According to DFT-PBEsol, rhombohedral Li2NbTaO6 in R-3 has a calculated energy band gap of 2.73 eV. According to DFT-PBEsol, cubic Os3Si in Fm-3m (on the lattice of Mo3Si) has a calculated energy band gap of 0.00 eV. According to HSE06@PBE, high tridymite (silicon(IV) oxide) (+1.5% shear strain between [0001] and [1-100]) has a calculated energy band gap of 7.13 eV. Experimentally, unstrained SiO2 (phase not stated) has a band gap of 9.0 eV (300 K). According to WC, Ge2HfTiO6 in Fm-3m has a calculated energy band gap of 1.67 eV. According to GW (G0W0@PBE), trigonal HfTiSi2C4 in P3m1 (+3% biaxial strain in the (0001) plane) has a calculated energy band gap of 1.62 eV. At the DFT-HSE06 level, zinc-blende copper monochloride in F-43m (-2% uniaxial strain along [001]) shows a calculated energy band gap of 2.42 eV. As measured, unstrained CuCl (F-43m) has a band gap of 3.4 eV (4 K). According to HSE06@PBE, tetragonal Zr2GeSiO8 in I-4 has a calculated energy band gap of 6.21 eV. At the PBE0 level, monoclinic Sc4InAlN6 in C2/m (+2% uniaxial strain along [001]) shows a calculated energy band gap of 2.70 eV. According to DFT-r2SCAN, monoclinic GeSi3O8 in C2 has a calculated energy band gap of 5.30 eV. According to SCAN, an ultrathin sheet of HfSn2S5Se has a calculated energy band gap of 1.04 eV. At the HSEsol level, beta-lithium orthophosphate in Pmn21 shows a calculated energy band gap of 7.86 eV. As measured, Li3PO4 (Pnma) has an optical gap of 8.37 eV (single crystal, 78 K, optical absorption edge at K = 100 cm-1). At the PW91 level, tetragonal BaZnAsF in P4/nmm (-2.4% uniaxial strain along [100]) shows a calculated energy band gap of 0.24 eV. At the DFT-PBEsol level, rhombohedral NaAsSe2 in R-3m shows a calculated energy band gap of 0.70 eV. In the lab, NaAsSe2 (gamma, monoclinic Pc) shows a band gap of 1.87 eV (powder, 300 K, diffuse reflectance). At the HSE03 level, zinc-blende gallium mononitride shows a calculated energy band gap of 2.57 eV. As measured, it has a band gap of 3.28 eV (zinc blende, direct). According to DFT (LDA), hexagonal La2O3 in P-3m1 (-1.5% biaxial strain in the (0001) plane) has a calculated energy band gap of 3.74 eV. In experiments on unstrained La2O3 (P-3m1), the band gap is 6.0 eV (approximate). According to AM05, Mg2HfSiO6 in Cc has a calculated energy band gap of 4.62 eV. According to PBE0, GaSb (gallium(III) antimonide) (on the lattice of InSb) has a calculated energy band gap of 0.00 eV. Experiment gives unstrained GaSb (phase not stated) a band gap of 0.68 eV (300 K, thermal band gap). At the HSE06@PBE level, W2MoO9 in Cmmm (+4.5% biaxial strain in the (001) plane) shows a calculated energy band gap of 1.80 eV. At the DFT-HSE06 level, monoclinic CuCrO2 (copper(I) chromite) in C2/m shows a calculated energy band gap of 3.19 eV. Measurements on CuCrO2 (R-3m) find a band gap of 3.2 eV. At the DFT-HSE06 level, orthorhombic In2AlAs2Sb in Imm2 (+2.4% uniaxial strain along [001]) shows a calculated energy band gap of 0.56 eV. At the DFT-PBEsol level, Tl2ClI in Amm2 shows a calculated energy band gap of 1.44 eV. At the PBE0@PBE level, orthorhombic Si2GeO6 in C222 shows a calculated energy band gap of 7.14 eV. At the DFT-HSE06 level, tetragonal Pb2Sn2Se3S in I4/mmm shows a calculated energy band gap of 0.00 eV. At the PBE+D3(BJ) level, tetragonal PtSb2 (platinum diantimonide) in I4/mmm shows a calculated energy band gap of 0.00 eV. When PtSb2 (Pa-3) is measured, the band gap is 0.1 eV. At the DFT-PBEsol level, Sr2TiNbO6 in Fm-3m (+1% uniaxial strain along [110]) shows a calculated energy band gap of 0.00 eV. According to DFT-HSE06, NbP in I41md (+3% uniaxial strain along [001], other dimensions held) has a calculated energy band gap of 0.00 eV. Experiment gives unstrained NbP (I41md) a band gap of 0 eV (a metal, no gap). At the DFT-PBE level, cubic CaTiO3 in Pm-3m (at 6 GPa) shows a calculated energy band gap of 1.98 eV. Measurements on CaTiO3 (orthorhombic, Pnma) at ambient pressure find a band gap of 3.6 eV. According to optB88-vdW, SrPbTi2O6 in P4/mmm has a calculated energy band gap of 1.86 eV. Measurements on Pb0.5Sr0.5TiO3 (alloy) find an optical gap of 3.55 eV (film). At the DFT-PBEsol level, rhombohedral LaLuO3 (lanthanum lutetium oxide) in R-3c shows a calculated energy band gap of 3.82 eV. Experiment gives LaLuO3 (perovskite, Pnma) an optical gap of 5.6 eV. At the WC level, monoclinic Au2P3 in C2/m (+3% uniaxial strain along [001]) shows a calculated energy band gap of 0.00 eV. At the HSE06@PBE level, monoclinic HfO2 in P21/c shows a calculated energy band gap of 5.90 eV. As measured, HfO2 (P21/c) has a band gap of 6.0 eV (monoclinic, approximate). According to DFT-r2SCAN, HfZrCl8 in P2 has a calculated energy band gap of 3.99 eV.